Crystal	Space group	Case	Functional	Remark	Result	experimental value
Sn3GeO8	P-4m2	+2% biaxial strain in the (110) plane, other dimensions held	hybrid DFT (HSE06)	-	calculated smallest direct gap 2.970 eV	-
Mg3Pd2	#164	-	DFT-PBEsol	-	bulk modulus K 75 GPa	-
LiIBr2	P63/mmc	-2% uniaxial strain along [1-100]	DFT (LDA)	-	calculated smallest direct gap 0.433 eV	-
MoNb4	#87	-	PET-OMAD-S (machine-learned potential)	-	shear modulus (VRH average) 41.06 GPa; E_Hill 113.8 GPa; elastic stiffness coefficient c11 226.7 GPa; elastic stiffness coefficient c12 148.2 GPa; elastic stiffness coefficient c13 124.4 GPa; elastic stiffness coefficient c33 254.1 GPa	-
Sn2VNb3	#38	-	SCAN+rVV10	-	E_f -0.2 eV atom⁻¹	-
Ni3Ir3CrV	#187	-	DFT-PBEsol	-	bulk modulus K 290 GPa	-
Hg2SbPO4I2	#6	-	DD-r2SCANH	-	calculated energy band gap 2.9 eV	-
cadmium cyanamide	#166	(0001) biaxial strain, ε = -1%	GW (G0W0 from HSE06)	-	calculated energy band gap 4.3 eV	-
PbSrSO6	#149	-	DFT (LDA)	-	me* 0.43 m_e	-
ordered PdAl0.75In1.25	#215	-	hybrid DFT (HSE06)	-	average DOS within approximately ±0.4 eV of the Fermi level 0.341 states/eV per atom	-
CdCuAgGeS4	#82	-	M06-SX	-	me* 0.17 m_e	-
LiRuAs2O6	R3	-	DFT-PBEsol	not the ground state; doubtful	lattice parameter c 14.78 Å; ⟨d⟩ from the As site to its 6 NNs 2.300 Å	-
PbSn5Si4Ge2	#1	-	DFT (r2SCAN)	-	average volume per atom 28 Å³/atom	-
HfIn2O5	#63	-	r2SCAN+D3(BJ)-ATM	-	orientationally averaged effective hole mass (harmonic average) 1.499 m_e	-
La2Rh2Ag	P2/m	+1.2% biaxial strain in the (001) plane	HSE12s	-	average DOS within approximately ±0.2 eV of the Fermi level 0.468 states/eV per atom	-
titanium diselenide	#186	(0001) biaxial strain, ε = +1.6%	r2SCAN+D3(BJ)	-	calculated energy band gap 0.0 eV	unstrained TiSe2 (1T, normal state (1x1x1), P-3m1): band gap = 0.08 eV (300 K, ARPES)
MnCo5	P-62m	-	DFT (r2SCAN)	doubtful; without LO-TO splitting	highest Γ-point phonon frequency 286 1/cm	-
Al2GaN3	#164	-	B1WC	-	calculated smallest direct gap 5.433 eV	Al2GaN3 (alloy, P63mc): band gap = 4.87 eV (film, optical transmittance and reflectance)
PbH4O2BrCl	Cm	-	DFT-PBEsol	-	min. optical phonon freq. at Γ (imag. as negative) 30.70 1/cm; mean electronic dielectric constant ε∞ 3.021; static refractive index n(0) averaged over directions 1.738	-
CSi5	#119	-	DFT (r2SCAN)	-	average DOS within approximately ±0.2 eV of the Fermi level 0.032 states/eV per atom	-
ZnSrBaSeO6	#216	-	DFT-PBEsol	-	bulk modulus K 139 GPa	-
Ni5Co	#187	-	OFR2	-	E_f 0.0 eV atom⁻¹	-
IrCoSc8	#2	-	hybrid DFT (HSE06)	-	average volume per atom 21 Å³/atom	-
Ag3In2GaO6	C2/m	-	hybrid DFT (HSE06)	-	calculated energy band gap 1.7 eV	-